Relaxed structures from a DFT study of interstitial Li in HfZrO4 (Cmmm)

They can include metastable forms and reference structures, such as a clean host or a free molecule. Learned potentials proposed many of the starting structures, and made any amorphous part.

A periodic cell (Hf12LiO48Zr12, charge +1), relaxed in r2SCAN:
73
Lattice="6.855 -6.8707 0 -6.855 -6.8707 0 0 0 -9.7154" pbc="T T T"
Hf -3.464 -10.266 -9.693
O -1.376 -10.293 -9.672
O 4.799 -6.883 -9.673
Hf 0.031 -0.037 -9.693
O 0.008 -12.417 -8.105
Zr 0.025 -10.307 -8.086
O -3.435 -8.977 -8.08
O 3.407 -8.976 -8.104
O 0.015 -8.198 -8.104
Zr -3.405 -6.854 -8.098
Zr 3.4 -6.866 -8.085
O 0.004 -5.561 -8.112
O 3.415 -4.757 -8.105
O -3.437 -4.743 -8.114
Zr -0.025 -3.448 -8.098
O 0.004 -1.327 -8.079
Hf -0.015 -13.718 -6.479
O -1.334 -10.301 -6.463
O 1.35 -10.288 -6.471
Hf 3.43 -10.285 -6.489
O -4.78 -6.87 -6.497
O -2.083 -6.881 -6.471
Hf -0.007 -6.889 -6.49
O 2.072 -6.886 -6.471
O 4.758 -6.873 -6.463
Hf 3.438 -3.455 -6.479
O -1.348 -3.424 -6.471
O 1.349 -3.433 -6.496
O 0.03 -12.402 -4.852
O -3.442 -8.993 -4.86
Zr -3.469 -6.9 -4.88
O 0.012 -5.522 -4.899
O -3.444 -4.782 -4.899
O 3.394 -4.773 -4.853
Zr 0.036 -3.403 -4.88
O 0.011 -1.31 -4.86
Zr 0.019 -10.283 -4.849
O 3.413 -9.007 -4.822
O 0.011 -8.167 -4.821
Zr 3.403 -6.892 -4.848
O -1.365 -10.325 -3.266
Hf -6.84 -6.867 -3.251
O -2.102 -6.83 -3.257
O 4.788 -6.848 -3.266
Hf -0.07 -6.742 -3.268
Hf -3.363 -3.562 -3.268
O -1.329 -3.473 -3.257
Hf 3.406 -3.437 -3.251
O 1.354 -10.27 -3.174
O -4.773 -6.865 -3.228
O 2.07 -6.903 -3.176
O 1.341 -3.439 -3.229
Li 1.71 -8.591 -2.431
O 3.39 -8.972 -1.683
O 0.034 -8.203 -1.682
O -0.036 -12.438 -1.607
Zr -0.146 -10.384 -1.592
O -3.418 -8.984 -1.629
Zr -3.419 -6.886 -1.611
Zr 3.565 -6.791 -1.591
O -0.027 -5.533 -1.598
O -3.405 -4.771 -1.598
O 3.46 -4.736 -1.607
Zr -0.015 -3.418 -1.612
O -0.013 -1.32 -1.629
O 1.315 -10.292 -0.044
Hf 3.399 -10.284 -0.015
O -4.762 -6.881 -0.003
O -2.064 -6.902 -0.006
Hf 0.023 -6.889 -0.015
O 2.107 -6.881 -0.042
O -1.367 -3.401 -0.005
O 1.33 -3.423 -0.003

A periodic cell (Hf12LiO48Zr12, charge -1), relaxed in r2SCAN with forces of up to 0.12 eV/Å left:
73
Lattice="6.855 -6.8707 0 -6.855 -6.8707 0 0 0 -9.7154" pbc="T T T"
Hf -6.831 -6.874 -9.708
O -2.071 -6.858 -9.703
Hf 0.02 -6.831 -9.702
Hf -3.422 -3.451 -9.711
O -1.353 -3.414 -9.693
Hf 3.4 -3.409 -9.697
O -1.374 -10.319 -9.645
O 4.844 -6.848 -9.544
O 0.079 -12.388 -8.105
Zr 0.058 -10.281 -8.098
O -3.416 -8.987 -8.079
O 3.4 -8.989 -8.101
O -0.008 -8.175 -8.103
Zr -3.442 -6.872 -8.09
Zr 3.287 -6.884 -8.135
O 0.01 -5.51 -8.103
O -3.449 -4.753 -8.101
O 3.34 -4.765 -8.112
Zr 0.023 -3.403 -8.089
O 0.024 -1.298 -8.076
O -1.322 -10.32 -6.478
O 1.372 -10.253 -6.469
O -4.78 -6.878 -6.49
Hf -0.015 -6.856 -6.491
O -2.098 -6.846 -6.466
O 4.741 -6.84 -6.475
Hf 6.796 -6.822 -6.484
Hf 3.456 -3.467 -6.475
Hf -3.407 -3.419 -6.479
O -1.34 -3.424 -6.474
O 1.367 -3.409 -6.475
O 2.035 -6.907 -6.415
O -3.427 -8.988 -4.871
O 3.436 -9 -4.852
O -0.02 -8.162 -4.856
Zr -3.472 -6.875 -4.869
O 0.026 -5.519 -4.869
O -3.468 -4.759 -4.86
Zr 0.03 -3.398 -4.868
O 0.023 -1.297 -4.874
O 0.071 -12.383 -4.844
Zr 0.05 -10.267 -4.85
Zr 3.377 -6.883 -4.844
O 3.378 -4.76 -4.841
O 4.838 -6.864 -3.363
O -1.373 -10.326 -3.301
O -2.08 -6.841 -3.263
Hf -0.003 -6.807 -3.259
Hf -3.411 -3.463 -3.251
O -1.346 -3.436 -3.265
Hf 3.402 -3.414 -3.254
Hf -6.828 -6.866 -3.246
O -4.75 -6.897 -3.206
O 1.344 -3.407 -3.22
O 1.348 -10.168 -3.14
O 2.089 -6.983 -3.13
Li 1.732 -8.457 -1.723
O -0.021 -12.406 -1.617
Zr -0.182 -10.35 -1.612
O -3.388 -8.983 -1.619
O 3.525 -8.974 -1.628
O -0.095 -8.186 -1.634
Zr -3.371 -6.871 -1.617
Zr 3.722 -6.794 -1.589
O -0.014 -5.525 -1.617
O -3.417 -4.758 -1.618
O 3.5 -4.736 -1.617
Zr -0.041 -3.42 -1.617
O -0.02 -1.317 -1.618
O 2.082 -7.004 -0.216
O 1.343 -10.183 -0.097
O -4.745 -6.891 -0.019
O 1.344 -3.401 -0.019

A periodic cell (Hf12LiO48Zr12, atomic moments summing to 0.8 μB), relaxed in r2SCAN with forces of up to 0.15 eV/Å left:
73
Lattice="6.855 -6.8707 0 -6.855 -6.8707 0 0 0 -9.7154" pbc="T T T"
Hf -3.457 -10.269 -9.698
Hf -6.815 -6.882 -9.698
O -2.071 -6.853 -9.696
Hf 0.005 -6.833 -9.708
Hf -3.42 -3.447 -9.711
O -1.349 -3.429 -9.692
O -1.376 -10.302 -9.645
O 4.819 -6.84 -9.617
O 0.06 -12.395 -8.108
Zr 0.056 -10.28 -8.1
O -3.428 -8.981 -8.078
O 3.419 -8.986 -8.098
O 0.006 -8.169 -8.101
Zr -3.445 -6.867 -8.089
Zr 3.348 -6.881 -8.108
O 0.038 -5.527 -8.104
O -3.454 -4.754 -8.101
O 3.365 -4.763 -8.115
Zr 0.023 -3.413 -8.09
O 0.013 -1.301 -8.077
Hf -0.04 -13.694 -6.478
O -1.32 -10.313 -6.479
O 1.371 -10.263 -6.473
O -4.783 -6.868 -6.483
Hf -0.019 -6.86 -6.484
O 2.053 -6.895 -6.463
O -2.092 -6.844 -6.474
O 4.738 -6.844 -6.475
Hf 3.456 -3.464 -6.477
Hf -3.407 -3.425 -6.479
O -1.336 -3.436 -6.477
O 1.365 -3.413 -6.477
O -3.429 -8.982 -4.876
O 3.427 -8.991 -4.854
O 0.001 -8.164 -4.855
Zr -3.458 -6.871 -4.868
O 0.039 -5.526 -4.864
O -3.459 -4.758 -4.859
Zr 0.028 -3.406 -4.868
O 0.015 -1.301 -4.875
O 0.059 -12.39 -4.843
Zr 0.05 -10.273 -4.85
Zr 3.363 -6.882 -4.846
O 3.372 -4.763 -4.84
Hf -3.456 -10.271 -3.256
O -1.374 -10.316 -3.303
Hf -6.818 -6.876 -3.254
O 4.818 -6.856 -3.34
O -2.078 -6.845 -3.263
Hf -0.008 -6.814 -3.254
O -1.345 -3.44 -3.265
O -4.753 -6.888 -3.213
Hf -3.411 -3.461 -3.25
O 1.34 -3.399 -3.219
O 1.342 -10.186 -3.134
O 2.095 -6.986 -3.109
Li 1.731 -8.488 -1.706
O -0.056 -12.428 -1.617
Zr -0.19 -10.365 -1.613
O -3.39 -8.972 -1.62
O 3.518 -8.972 -1.627
O -0.081 -8.186 -1.627
Zr -3.372 -6.863 -1.618
Zr 3.689 -6.774 -1.615
O -0.009 -5.528 -1.618
O -3.413 -4.756 -1.618
O 3.489 -4.724 -1.621
Zr -0.042 -3.421 -1.618
O -0.037 -1.31 -1.619
O 1.339 -10.197 -0.098
O 2.104 -6.985 -0.149
O -4.753 -6.883 -0.021
O 1.339 -3.392 -0.02

A periodic cell (Hf12LiO48Zr12, charge +1), relaxed in r2SCAN with forces of up to 0.16 eV/Å left:
73
Lattice="6.855 -6.8707 0 -6.855 -6.8707 0 0 0 -9.7154" pbc="T T T"
Hf 3.474 -10.21 -9.708
Hf 0.017 -6.857 -9.7
O 2.08 -6.864 -9.666
O 4.757 -6.904 -9.709
O -1.342 -3.396 -9.708
O 1.334 -3.437 -9.665
Hf 3.393 -3.437 -9.7
Hf -0.064 -0.088 -9.707
O 1.339 -10.38 -9.592
O -4.784 -6.79 -9.602
Li 1.706 -12.011 -8.623
O -0.032 -12.401 -8.1
O -3.396 -9.003 -8.054
O 3.442 -8.97 -8.052
O -0.055 -8.164 -8.054
Zr 3.451 -6.857 -8.06
O -0.032 -5.541 -8.071
O -3.419 -4.765 -8.102
O 3.449 -4.756 -8.071
Zr -0.037 -3.44 -8.057
O -0.028 -1.326 -8.052
Zr -0.187 -10.211 -8.037
Zr -3.259 -6.954 -8.039
O 1.308 -10.34 -6.513
Hf 3.401 -10.311 -6.452
Hf -6.843 -6.857 -6.451
O 2.09 -6.85 -6.457
O -4.754 -6.83 -6.513
O 1.323 -3.449 -6.455
O -1.388 -10.298 -6.385
O -2.057 -6.864 -6.389
O 4.781 -6.854 -6.436
Hf 0.033 -6.826 -6.42
Hf 3.381 -3.472 -6.419
O -1.371 -3.446 -6.438
O 0.008 -12.412 -4.832
Zr 0.029 -10.304 -4.814
O -3.46 -8.976 -4.836
O 3.399 -8.989 -4.84
O 0.02 -8.193 -4.838
Zr -3.468 -6.865 -4.816
Zr 3.432 -6.876 -4.824
O -0.001 -5.54 -4.806
O -3.451 -4.756 -4.831
O 3.415 -4.757 -4.805
Zr -0.016 -3.422 -4.822
O 0.013 -1.31 -4.84
Hf -3.412 -10.275 -3.205
O -1.33 -10.294 -3.193
O 1.352 -10.323 -3.199
O -2.11 -6.869 -3.195
Hf -0.028 -6.894 -3.207
O 2.065 -6.868 -3.22
O 4.763 -6.872 -3.202
Hf 6.837 -6.854 -3.216
O -4.792 -6.848 -3.201
Hf -3.422 -3.445 -3.215
O -1.348 -3.426 -3.199
O 1.349 -3.43 -3.22
O -0.005 -12.433 -1.57
Zr 0.029 -10.327 -1.57
O -3.478 -8.962 -1.575
O 3.388 -8.962 -1.614
O 0.037 -8.205 -1.577
Zr -3.473 -6.84 -1.574
Zr 3.379 -6.843 -1.609
O 0.005 -5.552 -1.594
O -3.439 -4.735 -1.567
O 3.41 -4.746 -1.592
Zr 0.033 -3.454 -1.605
O 0.023 -1.335 -1.612
O -1.374 -10.277 -0.01
O -2.068 -6.893 -0.008

A periodic cell (Hf12LiO48Zr12, charge +1), relaxed in r2SCAN with forces of up to 0.14 eV/Å left:
73
Lattice="6.855 -6.8707 0 -6.855 -6.8707 0 0 0 -9.7154" pbc="T T T"
O 1.334 -10.297 -9.676
Hf -6.851 -6.867 -9.696
O 2.099 -6.901 -9.675
Hf 3.43 -3.457 -9.695
O -4.747 -6.965 -9.593
O 1.326 -3.355 -9.587
O -0.016 -12.422 -8.082
Zr -0.043 -10.31 -8.078
O -3.356 -8.984 -8.061
O 3.463 -8.991 -8.073
O -0.035 -8.206 -8.073
Zr 3.473 -6.886 -8.079
Zr -3.215 -6.783 -8.087
O -0.05 -5.585 -8.081
O 3.448 -4.776 -8.081
O -3.376 -4.742 -8.082
Zr -0.2 -3.538 -8.076
O -0.068 -1.34 -8.06
Li -5.136 -8.587 -7.849
O -4.762 -6.994 -6.571
O 1.34 -3.341 -6.562
O 1.335 -10.304 -6.477
O 2.095 -6.892 -6.477
Hf -0.029 -13.696 -6.44
O -1.342 -10.344 -6.431
Hf 3.39 -10.295 -6.438
O -2.048 -6.859 -6.398
Hf 0.035 -6.9 -6.438
O 4.772 -6.857 -6.43
O -1.376 -3.472 -6.405
Hf 3.453 -3.5 -6.442
O 0.049 -5.54 -4.853
O -3.475 -4.787 -4.854
O 0.043 -12.42 -4.832
Zr 0.026 -10.299 -4.825
O -3.425 -9.011 -4.846
O 3.421 -9.001 -4.824
O 0.008 -8.195 -4.823
Zr -3.473 -6.906 -4.847
Zr 3.399 -6.896 -4.824
O 3.394 -4.778 -4.83
Zr 0.038 -3.419 -4.837
O 0 -1.319 -4.846
Hf -3.409 -10.313 -3.211
O -1.336 -10.334 -3.217
O 1.36 -10.317 -3.216
O -4.788 -6.907 -3.224
O -2.108 -6.869 -3.223
O 2.07 -6.88 -3.215
O 4.768 -6.865 -3.219
Hf 6.838 -6.884 -3.212
Hf -0.024 -6.844 -3.218
Hf -3.401 -3.481 -3.22
O -1.317 -3.454 -3.218
O 1.362 -3.425 -3.225
O 0.04 -12.429 -1.591
Zr 0.02 -10.312 -1.606
O -3.436 -8.999 -1.595
O 3.418 -8.996 -1.621
O 0.01 -8.2 -1.621
Zr -3.475 -6.893 -1.6
Zr 3.418 -6.883 -1.607
O 0.047 -5.546 -1.583
O -3.472 -4.779 -1.584
O 3.39 -4.767 -1.589
Zr 0.056 -3.431 -1.589
O 0.014 -1.326 -1.597
O -1.352 -10.319 -0.001
Hf 3.392 -10.281 -0.003
O -2.045 -6.868 -0.05
Hf 0.044 -6.915 -0.002
O 4.784 -6.878 -0.002
O -1.375 -3.457 -0.044

A periodic cell (Hf12LiO48Zr12, charge +1), relaxed in r2SCAN with forces of up to 0.29 eV/Å left:
73
Lattice="6.855 -6.8707 0 -6.855 -6.8707 0 0 0 -9.7154" pbc="T T T"
Hf -0.063 -13.641 -9.705
O -2.061 -6.865 -9.702
O 4.76 -6.855 -9.714
O -1.362 -3.467 -9.702
Hf 3.485 -3.538 -9.712
O 0.018 -12.406 -8.085
Zr 0.037 -10.288 -8.098
O -3.436 -9.009 -8.141
O 3.41 -9.002 -8.112
O 0.018 -8.192 -8.111
Zr -3.463 -6.892 -8.132
Zr 3.382 -6.902 -8.099
O 0.04 -5.542 -8.128
O -3.458 -4.784 -8.126
O 3.407 -4.785 -8.088
Zr 0.029 -3.42 -8.125
O 0.015 -1.308 -8.147
Hf -3.418 -10.297 -6.491
O -1.342 -10.308 -6.504
O 1.353 -10.317 -6.483
O -4.783 -6.894 -6.503
O -2.097 -6.879 -6.51
Hf -0.02 -6.856 -6.497
O 2.076 -6.878 -6.479
O 4.771 -6.886 -6.507
Hf -3.411 -3.467 -6.495
O -1.329 -3.439 -6.511
O 1.356 -3.428 -6.503
Hf -0.011 -0.025 -6.483
O 0.013 -12.437 -4.865
Zr -0.012 -10.324 -4.881
O -3.446 -8.988 -4.871
O 3.422 -8.989 -4.898
O 0.01 -8.206 -4.898
Zr -3.458 -6.882 -4.891
Zr 3.445 -6.864 -4.881
O 0.016 -5.554 -4.869
O -3.441 -4.768 -4.868
O 3.419 -4.758 -4.867
Zr 0.033 -3.45 -4.888
O 0.021 -1.337 -4.872
O -1.367 -10.292 -3.262
O 1.332 -10.305 -3.253
Hf 3.395 -10.274 -3.284
O -2.048 -6.888 -3.315
Hf 0.043 -6.917 -3.283
O 2.1 -6.89 -3.252
O 4.795 -6.907 -3.26
O -1.375 -3.432 -3.306
Hf 0.025 -0.024 -3.25
O -4.741 -6.902 -3.2
O 1.32 -3.437 -3.209
Hf 3.412 -3.43 -3.249
O -0.03 -12.421 -1.657
Zr -3.257 -6.785 -1.671
O -0.046 -5.584 -1.652
O 3.458 -4.777 -1.653
O -3.385 -4.743 -1.651
Zr -0.151 -3.526 -1.666
Zr -0.019 -10.304 -1.649
O -3.441 -8.981 -1.593
O 3.443 -8.991 -1.632
O -0.017 -8.206 -1.636
Zr 3.453 -6.889 -1.647
O 0.026 -1.354 -1.592
Li -5.144 -8.56 -0.971
O -4.78 -6.926 -0.096
O 1.352 -3.384 -0.092
O -1.33 -10.343 -0.001
O 1.343 -10.322 -0.035
Hf 3.407 -10.306 -0.008
Hf 0.022 -6.882 -0.008
O 2.086 -6.882 -0.039

A periodic cell (Hf12LiO48Zr12, charge +1), relaxed in r2SCAN:
73
Lattice="6.855 -6.8707 0 -6.855 -6.8707 0 0 0 -9.7154" pbc="T T T"
O -1.346 -10.328 -9.696
O 4.745 -6.854 -9.696
O -2.114 -6.769 -9.605
O -1.343 -3.545 -9.599
O 0.022 -12.417 -8.098
Zr 0.035 -10.311 -8.099
O -3.494 -9.01 -8.098
O 3.394 -8.978 -8.099
O 0.002 -8.202 -8.099
Zr -3.656 -6.968 -8.102
Zr 3.361 -6.869 -8.098
O 0.069 -5.544 -8.093
Li -1.728 -5.147 -8.052
O -3.525 -4.766 -8.095
O 3.374 -4.762 -8.097
Zr 0.204 -3.34 -8.097
O 0.045 -1.296 -8.099
O -2.108 -6.759 -6.594
O -1.343 -3.548 -6.597
O -1.346 -10.327 -6.5
O 1.335 -10.292 -6.452
Hf 3.397 -10.273 -6.468
Hf -0.002 -6.904 -6.468
O 2.066 -6.89 -6.45
O 4.747 -6.853 -6.5
Hf 6.803 -6.842 -6.456
Hf 3.453 -3.467 -6.457
O -4.818 -6.891 -6.413
O 1.365 -3.42 -6.409
O -3.39 -8.968 -4.876
O 3.457 -8.98 -4.86
O -0.054 -8.201 -4.862
Zr -3.389 -6.848 -4.866
O -0.021 -5.563 -4.86
O -3.432 -4.747 -4.863
Zr -0.066 -3.46 -4.864
O -0.066 -1.34 -4.877
O -0.021 -12.427 -4.837
Zr -0.041 -10.317 -4.847
Zr 3.441 -6.863 -4.847
O 3.422 -4.753 -4.839
O -1.373 -10.304 -3.238
O 1.323 -10.288 -3.242
Hf 3.393 -10.307 -3.238
O -4.757 -6.884 -3.243
O -2.078 -6.855 -3.24
Hf 0.006 -6.875 -3.235
O 2.076 -6.892 -3.242
O 4.774 -6.872 -3.237
O -1.377 -3.458 -3.239
O 1.302 -3.424 -3.238
Hf 3.385 -3.397 -3.239
Hf 0.015 -0.041 -3.24
O -0.02 -12.425 -1.642
Zr -0.032 -10.316 -1.629
O -3.396 -8.97 -1.603
O 3.452 -8.982 -1.617
O -0.052 -8.199 -1.614
Zr -3.392 -6.851 -1.618
Zr 3.432 -6.865 -1.629
O -0.018 -5.56 -1.619
O 3.422 -4.754 -1.64
O -3.435 -4.749 -1.617
Zr -0.065 -3.458 -1.616
O -0.064 -1.339 -1.602
O -4.821 -6.886 -0.07
O 1.364 -3.416 -0.069
O 1.337 -10.296 -0.025
Hf 3.406 -10.281 -0.007
Hf -0.011 -6.899 -0.006
O 2.062 -6.885 -0.025
Hf 6.799 -6.841 -0.023
Hf 3.452 -3.467 -0.025

A periodic cell (Hf12LiO48Zr12, atomic moments summing to 0.8 μB), relaxed in r2SCAN:
73
Lattice="6.855 -6.8707 0 -6.855 -6.8707 0 0 0 -9.7154" pbc="T T T"
Hf -3.459 -10.266 -9.688
Hf -6.816 -6.891 -9.688
O -2.062 -6.88 -9.708
O -1.358 -3.399 -9.706
O -1.377 -10.278 -9.635
O 4.814 -6.862 -9.637
O 0.041 -12.401 -8.099
Zr 0.05 -10.291 -8.084
O -3.426 -8.976 -8.071
O 3.417 -8.977 -8.097
O 0.014 -8.176 -8.098
Zr -3.413 -6.857 -8.088
Zr 3.387 -6.864 -8.087
O 0.013 -5.537 -8.103
O 3.396 -4.754 -8.099
O -3.435 -4.743 -8.101
Zr -0.005 -3.428 -8.088
O 0.003 -1.307 -8.07
Hf -0.023 -13.701 -6.471
Hf -3.399 -10.321 -6.47
O -1.321 -10.302 -6.463
O 1.368 -10.258 -6.466
Hf 3.445 -10.281 -6.48
O -4.779 -6.871 -6.49
O -2.084 -6.864 -6.463
Hf -0.011 -6.872 -6.483
O 2.065 -6.895 -6.465
O 4.756 -6.848 -6.452
O -1.337 -3.416 -6.464
O 1.359 -3.408 -6.486
O -3.433 -8.986 -4.859
Zr -3.47 -6.884 -4.869
O 0.028 -5.512 -4.882
O -3.448 -4.771 -4.879
Zr 0.045 -3.394 -4.87
O 0.015 -1.295 -4.859
O 0.056 -12.385 -4.839
Zr 0.049 -10.268 -4.837
O 3.429 -8.999 -4.83
O 0.004 -8.155 -4.83
Zr 3.38 -6.881 -4.838
O 3.377 -4.764 -4.839
O -1.367 -10.311 -3.283
O 4.804 -6.856 -3.293
O -2.091 -6.832 -3.254
Hf -0.047 -6.759 -3.259
Hf -3.376 -3.517 -3.26
O -1.33 -3.45 -3.255
Hf -6.832 -6.861 -3.242
O -4.764 -6.88 -3.215
O 1.344 -3.406 -3.216
Hf 3.409 -3.418 -3.243
O 1.357 -10.209 -3.137
O 2.075 -6.946 -3.141
Li 1.716 -8.573 -2.2
O 3.45 -8.969 -1.653
O -0.016 -8.184 -1.652
O -0.046 -12.425 -1.602
Zr -0.18 -10.366 -1.587
O -3.401 -8.977 -1.617
Zr -3.395 -6.869 -1.607
Zr 3.617 -6.788 -1.592
O -0.011 -5.521 -1.6
O -3.411 -4.761 -1.603
O 3.485 -4.727 -1.606
Zr -0.026 -3.413 -1.608
O -0.019 -1.306 -1.617
O 1.326 -10.249 -0.063
O 2.11 -6.896 -0.07
Hf 3.409 -10.293 -0.001
O -4.754 -6.883 -0.002
Hf 0.027 -6.864 0
O 1.335 -3.396 -0.001

A periodic cell (Hf12LiO48Zr12, atomic moments summing to 0.8 μB), relaxed in r2SCAN with forces of up to 0.10 eV/Å left:
73
Lattice="6.855 -6.8707 0 -6.855 -6.8707 0 0 0 -9.7154" pbc="T T T"
O 4.74 -6.908 -9.701
O -1.358 -3.42 -9.701
O -1.37 -10.201 -9.612
O -2.099 -7.001 -9.607
Li -1.738 -8.607 -8.454
O 0.038 -12.45 -8.102
Zr 0.191 -10.392 -8.093
O -3.514 -8.996 -8.125
O 3.369 -9.002 -8.104
O 0.041 -8.208 -8.123
Zr 3.359 -6.893 -8.1
Zr -3.661 -6.81 -8.084
O -0.009 -5.548 -8.099
O -3.507 -4.751 -8.096
O 3.393 -4.784 -8.098
Zr 0.021 -3.439 -8.1
O 0.014 -1.33 -8.107
O -1.346 -10.243 -6.589
O -2.124 -6.964 -6.582
Hf -0.035 -6.873 -6.485
O 2.046 -6.891 -6.468
O 4.736 -6.916 -6.501
Hf 6.798 -6.907 -6.465
Hf 3.419 -3.457 -6.484
Hf -3.411 -3.42 -6.462
O -1.352 -3.422 -6.501
O 1.336 -3.443 -6.472
O 1.364 -10.332 -6.4
O -4.83 -6.887 -6.399
O -0.073 -12.419 -4.876
Zr -0.077 -10.307 -4.869
O -3.441 -9.007 -4.871
O -0.032 -8.197 -4.87
Zr -3.393 -6.895 -4.865
Zr 3.414 -6.886 -4.862
O -0.049 -5.558 -4.874
O -3.396 -4.783 -4.876
O 3.43 -4.776 -4.876
Zr -0.027 -3.444 -4.859
O 3.406 -9.004 -4.846
O -0.025 -1.327 -4.845
Hf -0.003 -6.889 -3.254
O 4.763 -6.9 -3.254
O -1.381 -3.433 -3.258
Hf 3.388 -3.444 -3.255
Hf 0.009 -13.722 -3.244
Hf 3.372 -10.353 -3.246
O -1.392 -10.282 -3.241
O 1.295 -10.336 -3.232
O -4.768 -6.87 -3.243
O -2.081 -6.923 -3.243
O 2.067 -6.88 -3.245
O 1.315 -3.455 -3.242
O -0.084 -12.413 -1.612
Zr -0.081 -10.297 -1.615
O -3.45 -9.018 -1.618
O 3.417 -9.012 -1.639
O -0.023 -8.183 -1.616
Zr -3.395 -6.912 -1.614
Zr 3.439 -6.908 -1.64
O -0.054 -5.543 -1.641
O -3.386 -4.793 -1.611
O 3.439 -4.79 -1.643
Zr -0.062 -3.43 -1.641
O -0.028 -1.323 -1.639
O 1.354 -10.326 -0.083
O -4.825 -6.865 -0.074
O 2.064 -6.863 -0.033
Hf 6.804 -6.898 -0.022
Hf 0.004 -6.819 -0.03
O 1.318 -3.469 -0.033
Hf 3.374 -3.521 -0.028
Hf -3.423 -3.438 -0.021

A periodic cell (Hf12LiO48Zr12, charge -1), relaxed in r2SCAN with forces of up to 0.15 eV/Å left:
73
Lattice="6.855 -6.8707 0 -6.855 -6.8707 0 0 0 -9.7154" pbc="T T T"
O -1.332 -10.323 -9.699
Hf 3.449 -10.268 -9.709
Hf -0.025 -6.853 -9.71
O 4.754 -6.817 -9.702
O -2.108 -6.792 -9.626
O -1.329 -3.467 -9.63
O 0.021 -12.41 -8.089
Zr 0.033 -10.296 -8.095
O -3.498 -8.968 -8.094
O 3.415 -8.944 -8.095
O 0.003 -8.189 -8.099
Zr -3.628 -6.902 -8.108
Zr 3.389 -6.839 -8.096
O 0.042 -5.527 -8.067
O -3.471 -4.731 -8.066
O 3.395 -4.724 -8.088
Zr 0.223 -3.355 -8.106
O 0.067 -1.289 -8.103
Li -1.712 -5.121 -7.617
O -2.074 -6.729 -6.584
O -1.354 -3.526 -6.616
Hf -3.413 -10.287 -6.464
O -1.34 -10.309 -6.492
O 1.334 -10.274 -6.451
O 2.084 -6.853 -6.451
O 4.765 -6.815 -6.494
Hf 6.832 -6.848 -6.463
Hf 3.39 -10.203 -6.448
Hf 0.036 -6.933 -6.449
O -4.807 -6.837 -6.397
O 1.376 -3.397 -6.38
O -3.358 -8.935 -4.866
Zr -3.362 -6.824 -4.868
O -0.016 -5.553 -4.871
O -3.426 -4.705 -4.875
Zr -0.104 -3.44 -4.878
O -0.084 -1.326 -4.866
O -0.011 -12.417 -4.845
Zr -0.049 -10.311 -4.835
O 3.437 -8.927 -4.834
O -0.022 -8.194 -4.829
Zr 3.466 -6.819 -4.838
O 3.437 -4.711 -4.843
O -4.754 -6.863 -3.261
O -1.361 -10.309 -3.221
O 1.332 -10.301 -3.239
Hf 3.405 -10.29 -3.23
Hf -3.472 -10.25 -3.238
Hf -6.832 -6.877 -3.232
O -2.062 -6.794 -3.234
Hf 0.011 -6.834 -3.223
O 2.083 -6.831 -3.241
O 4.781 -6.819 -3.214
O -1.384 -3.476 -3.209
O 1.312 -3.396 -3.246
O 0 -12.407 -1.633
Zr -0.004 -10.286 -1.617
O 3.43 -8.955 -1.611
O -3.387 -8.944 -1.604
O -0.015 -8.177 -1.607
Zr -3.387 -6.834 -1.615
Zr 3.417 -6.836 -1.618
O -0.01 -5.54 -1.605
O -3.432 -4.721 -1.607
O 3.427 -4.719 -1.632
Zr -0.051 -3.418 -1.616
O -0.048 -1.309 -1.607
O -4.818 -6.847 -0.072
O 1.387 -3.449 -0.097
Hf -0.038 -13.696 -0.015
Hf -3.398 -10.3 -0.012
O 1.355 -10.303 0
O 2.061 -6.828 -0.001

A periodic cell (Hf12LiO48Zr12, charge -1), relaxed in r2SCAN with forces of up to 0.12 eV/Å left:
73
Lattice="6.855 -6.8707 0 -6.855 -6.8707 0 0 0 -9.7154" pbc="T T T"
O -1.368 -10.314 -9.698
O 1.325 -10.291 -9.7
Hf 3.397 -10.288 -9.696
Hf -3.481 -10.249 -9.704
Hf -6.831 -6.885 -9.702
O -2.061 -6.79 -9.7
Hf 0.008 -6.842 -9.694
O 2.078 -6.844 -9.704
O 4.778 -6.824 -9.69
O -1.391 -3.478 -9.682
O 1.309 -3.394 -9.697
O -0.011 -12.415 -8.101
Zr -0.031 -10.295 -8.088
O 3.441 -8.95 -8.079
O -3.369 -8.94 -8.071
O -0.035 -8.185 -8.076
Zr -3.382 -6.828 -8.077
Zr 3.427 -6.83 -8.09
O -0.014 -5.55 -8.073
O -3.44 -4.716 -8.074
O 3.427 -4.718 -8.099
Zr -0.068 -3.429 -8.079
O -0.073 -1.317 -8.072
O 1.383 -3.432 -6.569
Hf -3.404 -10.295 -6.479
O 1.346 -10.292 -6.478
Hf 3.433 -10.258 -6.465
O -4.828 -6.862 -6.549
Hf -0.023 -6.869 -6.467
O 2.06 -6.845 -6.479
Hf 6.808 -6.833 -6.483
O -1.337 -10.331 -6.441
O -2.108 -6.756 -6.354
O 4.747 -6.814 -6.446
O -1.341 -3.51 -6.358
Zr -3.659 -6.906 -4.851
Zr 0.231 -3.358 -4.851
O 0.057 -1.29 -4.85
O 0.028 -12.415 -4.843
Zr 0.04 -10.299 -4.843
O -3.503 -8.972 -4.844
O 3.406 -8.943 -4.844
O 0 -8.191 -4.846
Zr 3.372 -6.835 -4.845
O 0.065 -5.532 -4.832
O -3.513 -4.732 -4.832
O 3.376 -4.723 -4.843
Li -1.722 -5.127 -4.586
O -2.085 -6.708 -3.35
O -1.361 -3.547 -3.368
Hf -3.413 -10.293 -3.212
O -1.342 -10.319 -3.246
O 1.332 -10.278 -3.202
Hf 3.394 -10.226 -3.203
Hf 0.013 -6.913 -3.206
O 2.072 -6.851 -3.2
O 4.753 -6.811 -3.246
Hf 6.819 -6.846 -3.21
O -4.821 -6.846 -3.136
O 1.378 -3.396 -3.127
O -0.017 -12.421 -1.593
Zr -0.046 -10.313 -1.592
O -3.354 -8.937 -1.618
O 3.437 -8.934 -1.597
O -0.038 -8.194 -1.592
Zr -3.364 -6.824 -1.62
Zr 3.455 -6.821 -1.592
O -0.018 -5.557 -1.614
O -3.433 -4.706 -1.616
O 3.427 -4.713 -1.591
Zr -0.098 -3.445 -1.628
O -0.096 -1.329 -1.619
O -4.757 -6.871 -0.006
